DFT results

Compound, Space group, System, expt., Method, Remark, Volume [Å³ per atom]
Ni3Sn2Bi2, Cm, -2% uniaxial strain along [100], -, DFT (PBE), -, 19.8
BiAsSe2Te, R3m, -, -, DFT-LDA, -, 26.2
B2 AlRu, Pm-3m, -, volume 13.39 Å³/atom (diffraction), rev-vdW-DF2, -, 13.4
WHfCN, R3m, -, -, DFT (PBEsol), -, 10.9
GaPb, P63/mmc, -, -, PET-OMat-S (machine-learned potential), -, 27.4
BaSrCu2O4, Amm2, -, -, MACE-MPA-0 (machine-learned potential), -, 16.0
TiSiC2, P-4m2, -, -, DFT-LDA, -, 11.4
Zr2SSe3, P3m1, -, -, PBE+D3(BJ), -, 23.7
SnSi3, P-4m2, -, -, DFT (PBE), -, 24.0
CuBiNF, R3m, -, -, rev-vdW-DF2, -, 14.6
SiO2, I-42d, -, SiO2 (P3221): volume 13.03 Å³/atom (diffraction), r2SCAN+D3(BJ), -, 14.5
Cu2MgSiO4, P-3m1, -, -, rigid-ion Morse (force field), -, 11.0
Cu3TeS3Cl, R3m, +3% biaxial strain in the (0001) plane, "unstrained Cu3TeS3Cl (R3m): volume 20.34 Å³/atom (293 K, diffraction)", DFT (PBEsol), -, 20.1
AgSbOS, P3m1, -, -, MACE-MPA-0 (machine-learned potential), doubtful: it relaxed to a cell whose proportions differ from the given one's by over 8%, 22.4
ZrPtS4, C2/m, +1.6% uniaxial strain along [001], -, rVV10, -, 21.6
PbZrO3, Amm2, -, volume 14.36 Å³/atom (diffraction), PET-OMAD-S+D3(BJ) (machine-learned potential), -, 14.1
Ti4Y2O9, R3, -, -, MACE-MPA-0 (machine-learned potential), -, 11.4
NiCu, Cmmm, -, -, EAM (force field), -, 11.9
Al4P2AsSb, R3m, -, -, r2SCAN+SOC, -, 23.2
InAl2PAs2, Imm2, -, -, DFT (PBE), -, 24.4
MgZnO2, P3m1, P3m1 order with 38% unlike pairs, -, SevenNet-0 (machine-learned potential), -, 12.3
Cu5NiSn2, Amm2, -2% biaxial strain in the (010) plane, -, DFT (PBEsol), -, 13.4
InAl2As3, P3m1, -, -, PET-OMat-S (machine-learned potential), -, 25.4
LaPt5, P6/mmm, -3% biaxial strain in the (0001) plane, unstrained LaPt5 (P6/mmm): volume 18.42 Å³/atom (diffraction), SevenNet-l3i5 (machine-learned potential), -, 18.4
RhCo3Ni4Al8, P4/mmm, -, -, r2SCAN meta-GGA, -, 11.8
MgHgSe2, P3m1, -2.25% uniaxial strain along [1-100], -, SevenNet-l3i5 (machine-learned potential), -, 28.8
TiSi2O6, C2, +2% uniaxial strain along [010], -, LAK, -, 14.4
lacunar spinel V4GaS8, F-43m, -, volume 17.34 Å³/atom (diffraction), DFT (PBE), -, 17.7
HfTa2NbC4, Cmmm, +3% uniaxial strain along [100], -, PET-OMat-S (machine-learned potential), -, 11.7
Tm2Co12As7, P-6, -, -, DFT (PBE), -, 13.3
zinc-blende GaP, F-43m, -, volume 20.24 Å³/atom (diffraction), r2SCAN meta-GGA, -, 20.3
MgPtTiO4, Imma, -1% uniaxial strain along [001], -, DFT (PBEsol), -, 11.8